Tm3PtAg2 in P-3m1 / r²SCAN+rVV10 / volume 21.1 Å³ per atom
tetragonal copper magnesium tin sulfide (Cu2MgSnS4) in I-42m / r2SCAN / volume 20.6 Å³ per atom
orthorhombic rubidium lithium cerium oxide (RbLiCeO3) in Cmcm / r2SCAN / volume 16.4 Å³ per atom
Ba2MoO4 in I4/mmm / HSE06 / volume 15.6 Å³ per atom
orthorhombic yttrium scandium hafnium nitride (YSc7Hf16N16) in Fmmm, no spin / r2SCAN / volume 14.2 Å³ per atom
orthorhombic samarium gallium carbide (Sm3GaC) in Pnma / r2SCAN / volume 24.4 Å³ per atom
reidite (O4SiZr) in I4_1/a / PBE0 / volume 9.8 Å³ per atom [experimental value: volume = 9.81 Å³/atom (diffraction)]
trigonal Al72BiN23O72 in P3m1 / r2SCAN / volume 9.2 Å³ per atom
monoclinic lithium zirconium oxide (Li2ZrO3) in C2/c / r²SCAN+rVV10 / volume 10.2 Å³ per atom
cubic palladium telluride (Pd7Te) in Fm-3m / r2SCAN / volume 15.7 Å³ per atom
monoclinic strontium tantalum oxide (Sr3Ta2O8) in C2/c / r2SCAN / volume 15.3 Å³ per atom
tetragonal zirconium palladium arsenide (ZrPd7As2) in I4/mmm / r2SCAN / volume 16.5 Å³ per atom
hexagonal scandium hafnium boride (ScHf7B16) in P6/mmm, no spin / r2SCAN / volume 9.9 Å³ per atom
orthorhombic lanthanum palladium silicide (La3Pd5Si) in Imma / r²SCAN+rVV10 / volume 20.7 Å³ per atom
tetragonal dysprosium palladium germanide (DyPd5Ge) in P4/mmm / r2SCAN / volume 16.7 Å³ per atom
orthorhombic potassium molybdenum sulfide (K2MoS4) in Pnma / r2SCAN / volume 28.4 Å³ per atom [experimental value: volume = 27.52 Å³/atom (153 K, diffraction)]
tetragonal Mg3CuAu4 intermetallic in P4/mmm / r2SCAN / volume 16.7 Å³ per atom
C40 Si2V in P6_422 / r2SCAN / volume 12.5 Å³ per atom [experimental value: volume = 12.82 Å³/atom (diffraction)]
cubic ScNi2Ga intermetallic in Fm-3m / r2SCAN / volume 13.4 Å³ per atom [experimental value: volume = 13.67 Å³/atom (diffraction)]
tetragonal indium gallium telluride (InGaTe) in I4_1md / r2SCAN / volume 32.9 Å³ per atom
Cu24PtTi3Mo4Se32 in Cm / r2SCAN / volume 22.1 Å³ per atom
monoclinic Cu16GeS8Se16Si7 in Pm / r²SCANh / volume 19.6 Å³ per atom
Ti2AlB6 in P6/mmm / r2SCAN / volume 8.5 Å³ per atom
orthorhombic FeCo2Al8 intermetallic in Immm / r2SCAN / volume 13.6 Å³ per atom